DFT results

monoclinic Co$_2$InSb (C2/m) (-4.5% biaxial strain in the (100) plane) was studied in DFT (PBEsol), where its volume equals 15.3 Å³/atom. orthorhombic InGaN$_2$ (Pna2$_1$) was studied in MACE-MPA-0 (machine-learned potential), where its volume equals 13.7 Å³/atom. Sr4Mn3P5 (Amm2) was studied in DFT (PBE), where its volume equals 22.7 Å³/atom. Within DFT-LDA, Pb2ZrTiO6 (P4/mmm) is found to have a volume of 12.9 Å³/atom. tetragonal Mn$_6$Mg$_2$CN (P4/mmm) was studied in DFT (PBE), where its volume equals 11.5 Å³/atom. W4Se7Te (P3m1) (+2% biaxial strain in the (0001) plane) was studied in PBE+D3(BJ), where its volume equals 21.0 Å³/atom. trigonal NiPtCo (P3m1) was studied in DFT (PBEsol) (remark: not the ground state; doubtful), where its volume equals 12.3 Å³/atom. Within PET-OMat-S (machine-learned potential), rhombohedral Ge$_5$Si$_3$ (R3m) is found to have a volume of 22.4 Å³/atom. Within PET-OMAD-S (machine-learned potential), defect chalcopyrite CdIn$_2$Se$_4$ is found to have a volume of 28.2 Å³/atom. R-Nb$_2$O$_5$ (C2/m) (-2% biaxial strain in the (001) plane) was studied in SevenNet-0 (machine-learned potential), where its volume equals 14.4 Å³/atom. When unstrained Nb2O5 (C2/m) is measured, the volume is 14.64 Å³/atom (diffraction). MgZn4O5 (R-3m) (-1% biaxial strain in the (0001) plane) was studied in MACE-MPA-0 (machine-learned potential), where its volume equals 10.0 Å³/atom. monoclinic ScVMo$_2$ (P2/m) (+1.5% biaxial strain in the (010) plane) was studied in PET-MAD-S 1.6 (machine-learned potential), where its volume equals 16.4 Å³/atom. Within WC, CsCl-type CuPd is found to have a volume of 13.0 Å³/atom. When it is measured, the volume is 13.34 Å³/atom (diffraction). rhombohedral Cd$_2$SSe (R3m) (+0.5% biaxial strain in the (0001) plane) was studied in SevenNet-l3i5 (machine-learned potential), where its volume equals 28.2 Å³/atom. Within optB86b-vdW, PdNiGeSi (Pmm2) is found to have a volume of 13.9 Å³/atom. In4AsN3 (P-43m) was studied in PET-OMAD-S (machine-learned potential), where its volume equals 18.2 Å³/atom.